As2 Li2 Rb1 Sc1 in P-3m1, trigonal, lattice fixed to that of RbLi2ScSb2 by rSCAN → calculated direct band gap 1.077 eV
Ga5NP4 in R3m by MVS → calculated direct band gap 0.288 eV
Cd1 Se2 Te6 Zn7 in Pmm2, orthorhombic, +0.8% isotropic strain within the (010) plane by HSEsol → calculated direct band gap 1.714 eV
Ge1 O4 Zr1 in I41/a, tetragonal by HISS → calculated direct band gap 6.932 eV
cubic MgZrF6 by DFT-PBEsol → calculated direct band gap 6.937 eV
ZnIn2Se4 in P-42m, +2% biaxial strain in the (001) plane, other dimensions held by DFT-HSE06 → calculated direct band gap 1.700 eV, E_strain 5.687 meV/atom, ⟨σ_∥⟩ (tension positive) 1.578 GPa [measured: unstrained ZnIn2Se4 (alloy, I-42m): smallest direct gap = 1.82 eV]
Li2GeSe3 in Imm2, -1% biaxial strain in the (001) plane by DD-RSH-CAM → calculated direct band gap 2.259 eV
F6 N1 O2 P1 in C2/m, monoclinic by HSE06+D3 → calculated direct band gap 5.753 eV
half-Heusler TiPtGe, -3% isotropic strain within the (110) plane by DSH+SOC → calculated direct band gap 2.198 eV
Pb5 Sr1 Te6 in C2/m, monoclinic, +3% isotropic strain within the (010) plane by DFT-HSE06 → calculated direct band gap 1.550 eV
Mg2 N2 Zn1 in I4/mmm, tetragonal, -1.2% isotropic strain within the (100) plane by DFT-HSE06 → calculated direct band gap 1.312 eV
As2 Cs1 K1 Mg2 in P4mm, tetragonal by DFT (LDA) → calculated direct band gap 1.231 eV